We ran G₀W₀@r²SCAN on CdInPS (R3m, no. 160) and found that its theoretical band gap by G0W0 is 1.70 eV. When Pr3Si6N11 (P4bm, no. 100) is calculated with G₀W₀@r²SCAN (remark: 4f levels left out), the theoretical band gap by G0W0 is 4.69 eV. When BeAlH5 (P21) is calculated with G₀W₀@r²SCAN, the theoretical band gap by G0W0 is 6.42 eV. We ran G₀W₀@r²SCAN on BaNd2Sc2O7 (P42/mnm) (remark: 4f levels left out) and found that its theoretical band gap by G0W0 is 5.94 eV. When MgZr(BO3)2 (R-3, no. 148) is calculated with G₀W₀@r²SCAN, the theoretical band gap by G0W0 is 7.25 eV. We ran G₀W₀@r²SCAN on Ga2SiTe (I-42d, no. 122) and found that its theoretical band gap by G0W0 is 1.57 eV. When LuAlO3 perovskite is calculated with G₀W₀@r²SCAN, the theoretical band gap by G0W0 is 8.85 eV. We ran G₀W₀@r²SCAN on SrCaSn (Pnma, no. 62) (against: InP) and found that its theoretical band gap by G0W0 is 0.76 eV. We ran G₀W₀@r²SCAN on Pb4GeTe5 (R-3m) and found that its theoretical band gap by G0W0 is 1.07 eV. We ran G₀W₀@r²SCAN on double perovskite Ca3WO6 and found that its theoretical band gap by G0W0 is 5.31 eV. When Ca3WO6 (P21/c) is measured, the band gap is 3.6 eV (powder, diffuse reflectance). We ran G₀W₀@r²SCAN on beta-Sr2SiO4 (P21/c, no. 14) (atoms: as cut) and found that its theoretical band gap by G0W0 is 7.50 eV. When ZnAl2Te4 (I-4, no. 82) is calculated with G₀W₀@r²SCAN, the theoretical band gap by G0W0 is 2.94 eV. We ran G₀W₀@r²SCAN on Na2Mg(CO3)2 (R-3, no. 148) and found that its theoretical band gap by G0W0 is 8.84 eV. We ran G₀W₀@r²SCAN on BaTaO2N (P4/mmm) and found that its theoretical band gap by G0W0 is 1.56 eV. In experiments on BaTaO2N (cubic perovskite, Pm-3m), the band gap is 1.8 eV (powder, diffuse reflectance). We ran G₀W₀@r²SCAN on CdTc2O8 (P-3m1, no. 164) and found that its theoretical band gap by G0W0 is 6.04 eV. When NaBC (P63/mmc, no. 194) is calculated with G₀W₀@r²SCAN, the theoretical band gap by G0W0 is 2.03 eV.